First-principles data

Calculations on NaLaSn2O6 in Fm-3m with PW91 yield a calculated band gap of 1.69 eV.
Calculations on TaNbC2 in C2/m (C2/m order) with PET-MAD-S 1.6 (machine-learned potential) yield a transverse speed of sound in a polycrystal of 3.453 km/s and an elastic Debye temperature of 510.9 K.
With SCAN, we obtain for InAl2SbAs2 in Imm2 a calculated smallest direct gap of 0.682 eV.
Calculations on γ''-FeN with DFT-PBEsol (remark: doubtful) yield a density of states within about 0.2 eV of the Fermi level of 0.684 states/eV per atom and a mean Fermi velocity of 3.546 10⁵ m/s.
With PET-OMAD-S (machine-learned potential), we obtain for WO3 in Pm-3m (-1% biaxial strain in the (001) plane) (remark: without LO-TO splitting) a highest zone-center phonon frequency of 626 cm⁻¹.
Calculations on WCrGa8 in C2/m with DFT-PBE yield a mean distance from the Ga site to its first shell of neighbours of 2.734 Å.
With DFT-PBE, we obtain for Lu5Ni2Cd4 in Pbam a volume of 21.9 Å³ per atom.
Calculations on Cd2SnGeO6 in R3 (on the lattice of Zn2SnGeO6) with DFT (LDA) yield a mean distance to the nearest neighbour of 1.910 Å and a mean distance from the Cd site to its first shell of neighbours of 2.163 Å.
With DFT-PBEsol, we obtain for Ti3Nb3SnSb in R3 a density of states within about 0.2 eV of the Fermi level of 1.411 states/eV per atom.
Calculations on In2GaAlP4 in I-4 with DFT-PBEsol yield a mean electron effective mass of 0.12 electron masses.
With DFT (LDA), we obtain for half-Heusler TiCoAs (shear strain of +3% between the [001] and [110] directions) a calculated band gap of 1.25 eV.
Calculations on B2 AlRh with CHGNet 0.3.0 (machine-learned potential) yield a volume of 13.6 Å³ per atom.
With DFT-PBEsol, we obtain for CsRbClI in P4mm a calculated smallest direct gap of 4.101 eV.
With DFT (LDA), we obtain for B1 SrO a calculated band gap of 3.18 eV. In the lab, it shows a band gap of 6.0 eV.
Calculations on TaVC2 in P-6m2 with DFT-PBE yield a formation energy of -0.40 eV per atom.
With DFT-r2SCAN, we obtain for K2IrF6 in P-3m1 a volume of 14.7 Å³ per atom. As measured, it has a volume of 15.00 Å³/atom (diffraction).
With r2SCAN+D3(BJ), we obtain for BaSe in P63/mmc (at 0.5 GPa, started as wurtzite) an enthalpy relative to the rocksalt structure of 194.3 meV/atom.
Calculations on YGaAl2N4 in P3m1 with PET-OMat-S (machine-learned potential) yield a lowest optical phonon at the zone centre (negative if imaginary) of 83.83 cm⁻¹.
With MEAM (force field), we obtain for Fe3Co4Ni5 in P2/m (shear strain of +3% between the [001] and [010] directions) an energy relative to the unstrained cell of 3.592 meV/atom and a shear stress of 3.408 GPa.
With optB88-vdW, we obtain for stannite-type Cu2CoSiS4 (biaxial ε∥ = +1.6%, (001) plane) a net magnetic moment of 0.00 μB per atom.
Calculations on LaF3 in P-3m1 (at 12 GPa) with DFT-PBEsol (remark: without LO-TO splitting) yield a highest zone-center phonon frequency of 450 cm⁻¹.
Calculations on Sc6AlN7 in R-3m with DFT-PBEsol (remark: doubtful: the gap is so narrow that the bands may be crossed or inverted) yield a calculated band gap of 0.03 eV.
With PBEsol0, we obtain for SiGe in P3m1 a calculated band gap of 1.60 eV. As measured, Si0.5Ge0.5 (alloy, amorphous) has an optical gap of 1.45 eV (film, hydrogenated a-Si,Ge:H, about 50 at.% Ge, glow discharge, Tauc plot).
With DFT-PBE, we obtain for Co5PdNi in Cm (biaxial ε∥ = -2%, (001) plane) a volume of 11.4 Å³ per atom.
With r2SCAN+rVV10, we obtain for MgSnS2 in P4/nmm a formation energy of -0.87 eV per atom.
Calculations on MgCdZn8Se10 in P3m1 (+3% biaxial strain parallel to (10-10), zero out-of-plane strain) with DFT-r2SCAN yield a mean electron effective mass of 0.12 electron masses.
With SevenNet-0 (machine-learned potential), we obtain for Hf3NbO8 in Amm2 a lowest optical phonon at the zone centre (negative if imaginary) of 57.00 cm⁻¹.
Calculations on CdSnP2 in P3m1 (ε_[11-20] = +1%, uniaxial) with DFT-PBEsol yield a volume of 25.4 Å³ per atom.
With EAM (force field), we obtain for Fe4Co3Ni in I4/mmm (biaxial ε∥ = +1.2%, (100) plane) a volume of 11.6 Å³ per atom.
With optB88-vdW, we obtain for YGaN2 in R-3m a mean electron effective mass of 0.18 electron masses.
Calculations on HfSnSe4 in P4/mmm (at 1 GPa) with DFT (LDA) yield a density of states within about 0.2 eV of the Fermi level of 0.600 states/eV per atom.
Calculations on an ultrathin sheet of GeBi2Te4 (uniaxial strain εxx = -1%, x ∥ shortest lattice vector) with PBE0@PBE (remark: doubtful) yield an electron affinity of 3.81 eV.